Simulation summary

rhombohedral Sc2ZnTiO6 in R-3, no. 148
functional: PBEsol
bulk elastic modulus: 154 GPa

orthorhombic NbTaMo4 in Cmm2, no. 35
functional: PET-OMAD-S (machine-learned potential)
bulk elastic modulus: 226 GPa

cubic ZnPtSn in F-43m, no. 216
functional: LDA
bulk elastic modulus: 132 GPa

triclinic Cs2Sb2STe3 in P1, no. 1
functional: PET-MAD-S 1.6 (machine-learned potential)
bulk elastic modulus: 10 GPa

Ti4NiPd in P4/mmm
functional: PBEsol
bulk elastic modulus: 155 GPa

tetragonal VGeP in I4mm, no. 107
functional: HSE06
bulk elastic modulus: 158 GPa

orthorhombic MgZn2Cd4O7 in Imm2, no. 44
functional: MACE-MPA-0 (machine-learned potential)
bulk elastic modulus: 103 GPa

orthorhombic Sc2SnTe4 in Cmmm, no. 65
functional: PBEsol
bulk elastic modulus: 47 GPa

orthorhombic Ga4InSb5 in Imm2, no. 44
functional: PET-OMAD-S (machine-learned potential)
bulk elastic modulus: 46 GPa

monoclinic Mg2Cd2Hg2Te3S3 in C2, no. 5
functional: PBEsol
bulk elastic modulus: 47 GPa

monoclinic AlGaS2 in Cm, no. 8
functional: rVV10
bulk elastic modulus: 31 GPa

tetragonal CsRb3Pd2H8 in P-4, no. 81
functional: MACE-MPA-0 (machine-learned potential)
bulk elastic modulus: 16 GPa

hexagonal RbCdP in P6_3/mmc, no. 194
functional: PBEsol
bulk elastic modulus: 33 GPa

trigonal Ti4CN3 in P-3m1, no. 164
functional: PBEsol
bulk elastic modulus: 283 GPa

orthorhombic Co10TiAl in Imm2, no. 44
functional: EAM (force field)
bulk elastic modulus: 163 GPa

hexagonal HfTiAl6 in P-6m2, no. 187
functional: PBEsol
bulk elastic modulus: 108 GPa

La2AuAg3 in Pmm2
functional: PET-OMat-S (machine-learned potential)
bulk elastic modulus: 56 GPa

monoclinic HfW2TiSi4 in Pm, no. 6
functional: MACE-MPA-0 (machine-learned potential)
remark: doubtful: it relaxed to a cell whose proportions differ from the given one's by over 8%
bulk elastic modulus: 165 GPa

hexagonal YNiGa in P6_3/mmc, no. 194
functional: r2SCAN
bulk elastic modulus: 94 GPa

rhombohedral Cu3VS3Te in R3m, no. 160
functional: LDA+U
bulk elastic modulus: 47 GPa

tetragonal CsRbBr2F2 in I4mm, no. 107
functional: B3LYP+SOC
bulk elastic modulus: 15 GPa

tetragonal Al2Te4Se in I4/m, no. 87
functional: PBEsol
bulk elastic modulus: 24 GPa

tetragonal strontium pernitride in I4/mmm, no. 139
functional: PBEsol
bulk elastic modulus: 79 GPa
experimental value: bulk modulus 78 GPa (298 K, synchrotron powder XRD in a diamond-anvil cell)

cubic Fe7Pt in Im-3m, no. 229
functional: EAM (force field)
bulk elastic modulus: 206 GPa